Simulation summary

At the r2SCAN+rVV10 level, BaLiSb in P6_3/mmc shows a volume of 31.6 Å3/atom. When BaLiSb (P63/mmc) is measured, the volume is 31.22 Å³/atom (293 K, diffraction).